Benchmark for AuPb3 (I-42m)

Lattice constant a. In the lab it is 11.958 Å (tetragonal, diffraction) and 11.959 Å (diffraction). Calculations give 11.98 Å with DFT (PBEsol) and 12.12 Å with r2SCAN meta-GGA.

Band gap. Measurements give 0 eV (tetragonal, a metal, no gap). Calculations give 0.00 eV with HSE12s, 0.00 eV with DFT-LDA, 0.00 eV with r²SCAN+rVV10, 0.00 eV with r2SCAN meta-GGA, 0.00 eV with DFT (PBEsol), 0.00 eV with MS-B86bl and 0.00 eV with HSE06 hybrid DFT.

Volume. Experiment gives 26.27 Å³/atom (diffraction). Calculations give 27.5 Å³/atom with r2SCAN meta-GGA, 26.53 Å³/atom with DFT (PBEsol), 26.85 Å³/atom with r²SCAN+rVV10, 27.51 Å³/atom with EAM (force field) and 26.53 Å³/atom with PET-OMAD-S (machine-learned potential).

Density. Experiment gives 12.8 g/cm³ (tetragonal). Calculations give 12.36 g/cm³ with r2SCAN meta-GGA, 12.66 g/cm³ with r²SCAN+rVV10 and 12.81 g/cm³ with DFT (PBEsol).

Formation energy. Experiment gives -6.399 kJ/mol, or -0.01658 eV/atom (formation enthalpy, 298 K, drop solution calorimetry in liquid lead) and -6.41 kJ/mol, or -0.0166 eV per atom (formation enthalpy, at 298 K, by solution calorimetry in liquid lead). Calculations give -0.046 eV/atom with PET-OMAD-S (machine-learned potential), -0.051 eV/atom with DFT (PBEsol), -0.065 eV/atom with r2SCAN meta-GGA and -0.057 eV/atom with r²SCAN+rVV10.

Lattice constant c. In the lab it is 5.877 Å (diffraction) and 5.878 Å (tetragonal, diffraction). Calculations give 5.994 Å with r2SCAN meta-GGA and 5.916 Å with DFT (PBEsol).